How well do first-principles methods describe (C4H8N10)Cl2·2H2O (P-1)?

Volume. Calculations give 9.65 Å³/atom with r2SCAN+rVV10. In the lab it is 9.98 Å³/atom (93 K, diffraction).